Compound, Symmetry, Method, Remark, Computed energy gap [eV], measured
Pu₂ScTl₃Se₆, C2/m, HSE06, -, 1.89, -
IrCrHf₂, Fm3̄m, r2SCAN, -, 0.00, -
C₁₇H₁₄FeO₃, P1̄, HSE06, -, 3.25, -
AsP, R3m, HSE06, -, 0.00, "AsP (alloy, Cmce): band gap 0.23 eV (FTIR absorption)"
TaIn₂Cl₆, I4/mmm, HSE06, -, 1.18, -
Ga₂Zn₉Sc₃, Immm, r2SCAN, -, 0.00, -
GdPoAt, Pmmn, HSE06, -, 1.64, -
Ba2Ag3AuIn4, P-4m2, r2SCAN, -, 0.00, -
CoZr₂, Cmcm, r2SCAN, -, 0.00, "CoZr2 (I4/mcm): band gap 0 eV (a metal, no gap)"
SrRbGe₂, Cmcm, HSE06, -, 0.00, -
YLa₂Sb₃, P3̄m1, HSE06, -, 0.00, -
C₂₆H₃₂N₄NiO₄P₂S₄, P1̄, HSE06, -, 3.70, -
FeBa₃Sb₂O₆, C2/m, r2SCAN+U, -, 0.00, -
Cu₄Y, I4/mmm, r2SCAN, -, 0.00, -
uranyl selenite, P2₁/m, HSE06, -, 4.13, -
antimony monophosphide, C2/m, HSE06, -, 0.00, -
PaPdNaTe₃, Cmcm, r2SCAN+rVV10, -, 0.40, -
Pu₂CdK₃O₉, P3̄m1, HSE06, -, 2.23, -
In₂Ba₃P₄, Pnnm, HSE06, -, 1.16, -
Zn₃Pd₂Ni, P3̄m1, r2SCAN, -, 0.00, -
Tl₄Cs₂O₇, P3̄1m, HSE06, -, 1.11, -
Nb₃Ba₅O₃F₂₀, P6₃/m, HSE06, -, 2.96, -
Li2HgO2, I4/mmm, HSE06, -, 2.16, -
Bi₂Ni₂Pr, P4/nmm, r2SCAN, 4f levels left out, 0.00, -